PET-OMat-S (machine-learned potential) gives cubic KMnCl3 (at 2 GPa) a mean atomic volume of 24.5 Å3/atom. r2SCAN meta-GGA predicts that alpha-WB has a mean atomic volume of 10.4 Å3/atom. In the lab, it shows a volume of 10.27 Å³/atom (diffraction). DFT (PBEsol) gives As1 Mg1 P1 Pd5 Y1 (P4mm) a mean atomic volume of 16.0 Å3/atom. r2SCAN meta-GGA gives Au1 Cu2 Sn1 (P4/mmm) a mean atomic volume of 15.7 Å3/atom. rVV10 gives C8H8BrNSe2 (P21) a mean atomic volume of 12.7 Å3/atom. HSE06+D3 predicts that Br6 Hf1 Sn1 (C2/m) (remark: doubtful: two programs disagree under rev-vdW-DF2) has a mean atomic volume of 34.3 Å3/atom. r2SCAN meta-GGA predicts that B1 Fe2 Ni1 (I-4) has a mean atomic volume of 9.7 Å3/atom. DFT (PBEsol) predicts that P1 Sb1 (C2/m) (at 1 GPa) has a mean atomic volume of 25.4 Å3/atom. r2SCAN+D3(BJ) predicts that Al2 C6 Cl10 N2 S4 (P-1) (at 1 GPa) has a mean atomic volume of 20.5 Å3/atom. Experimentally, Al2 C6 Cl10 N2 S4 (P-1) at ambient pressure has a volume of 22.63 Å³/atom (293 K, diffraction). DFT (PBEsol) predicts that EuGaSi (P63/mmc) has a mean atomic volume of 20.9 Å3/atom. optB88-vdW gives In1 Pd6 Te1 (P4/mmm) (-1% [110] uniaxial strain) a mean atomic volume of 17.1 Å3/atom. r2SCAN+rVV10 gives SiSb (R3m) a mean atomic volume of 28.4 Å3/atom. r2SCAN+D3(BJ) predicts that β-GaSe (P63/mmc) (-0.5% [0001] uniaxial strain) has a mean atomic volume of 24.4 Å3/atom. In the lab, unstrained GaSe (P63/mmc) shows a volume of 24.24 Å³/atom (diffraction). r2SCAN meta-GGA predicts that CsCl-type SrS (at 1.5 GPa) has a mean atomic volume of 23.7 Å3/atom. Measurements on SrS (Fm-3m) at ambient pressure find a volume of 27.26 Å³/atom (diffraction). r2SCAN meta-GGA gives P1 W1 (I41md) a mean atomic volume of 14.5 Å3/atom. Experiment gives P1 W1 (Pnma) a volume of 14.39 Å³/atom (diffraction). GFN1-xTB (tight binding) gives Ga1 In4 N5 (I4/m) a mean atomic volume of 13.6 Å3/atom. HSE06+D3 gives Be1 Se1 (P-3m1) a mean atomic volume of 18.4 Å3/atom. rVV10 gives C4H9NO2Se (P-1) (-0.5% [010] uniaxial strain) a mean atomic volume of 9.0 Å3/atom. BEEF-vdW predicts that Ta (Fd-3m) has a mean atomic volume of 18.9 Å3/atom. Experimentally, Ta (P-421m) has a volume of 18.44 Å³/atom (295 K, diffraction). r2SCAN meta-GGA predicts that α-Y2Si2O7 (P-1) (+0.5% [001] uniaxial strain) has a mean atomic volume of 12.0 Å3/atom. In experiments on unstrained Y2Si2O7 (P-1), the volume is 11.89 Å³/atom (diffraction). r2SCAN meta-GGA predicts that Al1 Ga3 Zr4 (Pmm2) has a mean atomic volume of 19.4 Å3/atom. r2SCAN+rVV10 predicts that S1 Se3 Sn1 Ta1 (P3m1) has a mean atomic volume of 23.6 Å3/atom. DFT-LDA predicts that Al3 Co2 (I4/mmm) (at 1.5 GPa) has a mean atomic volume of 11.6 Å3/atom. DFT (PBEsol) predicts that Pt1 Ru2 (P-3m1) (at 20 GPa) has a mean atomic volume of 13.6 Å3/atom.